Calculated properties

zinc metastannate (R3m), ε_biax = +1.2% in the (0001) plane
functional: HSE06
calculated minimum direct band gap: 1.312 eV
experiment: unstrained ZnSnO3 (R-3): optical gap 3.7 eV (at an unstated temperature, by optical absorption)

NaTmO2 (I41/amd), -3% biaxial strain in the (001) plane
functional: PBE
atomic volume: 13.2 Å³/atom

ZrCo6Ge3Si3 (P-6m2), +1% biaxial strain in the (0001) plane
functional: PBEsol
εzz (z normal to the (0001) plane): -0.533 %

Co2 Rh1 Ru1 (Cm), (010) in-plane biaxial strain of +2%, no out-of-plane cell relaxation
functional: PBE
density of states within about 0.2 eV of the Fermi energy: 1.373 states/eV per atom
mean carrier speed at the Fermi energy: 2.611 10⁵ m/s
spin polarization ratio near the Fermi energy: -2.79 %
max. atomic spin moment ms: 1.539 μ_B
total energy per atom referenced to zero strain: 14.96 meV/atom
avg. in-plane stress (+ = tension): 9.492 GPa

As1 Fe2 Li2 P1 (P4mm), ε_biax = +2% in the (110) plane
functional: PBE
density of states within about 0.2 eV of the Fermi energy: 0.565 states/eV per atom

Al1 In1 Mg1 O4 (Imma)
functional: PBE
electron band mass: 0.30 mₑ

Cd3 Hg2 S3 Se2 (R3m)
functional: PBEsol+D3
remark: without LO-TO splitting
maximum zone-center phonon frequency (no LO-TO splitting): 312 1/cm

LaHg2 (P6/mmm), -3% biaxial strain in the (0001) plane, other dimensions held
functional: PBEsol
remark: without LO-TO splitting
maximum zone-center phonon frequency (no LO-TO splitting): 141 1/cm